Simulation summary

PET-MAD-S 1.6 (machine-learned potential) gives ZrTi2N3 (space group P-3m1, No. 164) an E_f of -1.94 eV atom⁻¹. MS2 gives GeSi3O8 (space group C2) (remark: doubtful: it includes the strain energy of another functional's geometry) an E_f of -2.59 eV atom⁻¹. PET-OMat-S (machine-learned potential) predicts that Hg2Sb2Te5 (space group P-3m1, No. 164) (remark: doubtful: it includes the strain energy of another functional's geometry) has an E_f of -0.06 eV atom⁻¹. In experiments on unstrained Rb2NiF6 (Fm-3m), the volume is 16.83 Å³/atom (diffraction). PET-OMat-S+D3(BJ) (machine-learned potential) predicts that Rb2NiF6 (rubidium hexafluoronickelate(IV)) (space group Fm-3m, No. 225) (under biaxial strain of +2% in the (001) plane) has an average volume per atom of 17.1 Å^3/atom. optB88-vdW predicts that ordered In0.75Ga0.25Te0.5S0.5 (space group P3m1, No. 156) (under biaxial strain of -0.75% in the (0001) plane) has an electron effective mass m* of 0.08 mₑ. GGA-PBE predicts that ordered Ta0.5Nb0.5As0.5Sb0.5 (space group Pc, No. 7) has an E_f of -0.26 eV atom⁻¹. GGA-PBE predicts that ordered W0.75Mo0.25O3 (space group P4, No. 75) has an electron effective mass m* of 0.24 mₑ. CHGNet 0.3.0 (machine-learned potential) gives ordered Si1.5Ge1.5N4 (space group Pm, No. 6) (biaxially strained by +1% in the (001) plane, cell otherwise fixed) an elastic strain energy of 2.854 meV per atom and an average in-plane stress (tensile positive) of 3.888 GPa. GGA-PBEsol gives Ni3In2Sb2 (space group C2/m, No. 12) (under biaxial strain of +1.5% in the (001) plane) a near-Fermi-level density of states (DOS, window half-width ≈ 0.2 eV) of 0.400 states/eV per atom, an elastic strain energy of 3.414 meV per atom and an average in-plane stress (tensile positive) of 2.135 GPa. Experiment gives NaBr (Fm-3m) a highest zone-centre phonon of 135 cm⁻¹ (film, far-infrared transmission). GGA-PBEsol gives rock-salt sodium bromide (space group Fm-3m, No. 225) (remark: without LO-TO splitting) an ω_max(Γ) of 137 cm⁻¹. PET-MAD-S 1.6+D3(BJ) (machine-learned potential) predicts that ZnSiN2 (zinc silicon nitride) (space group R3m, No. 160) has an average volume per atom of 10.3 Å^3/atom. GGA-PBE predicts that Ba2WReO6 (space group Fm-3m, No. 225) has a near-Fermi-level density of states (DOS, window half-width ≈ 0.2 eV) of 0.339 states/eV per atom.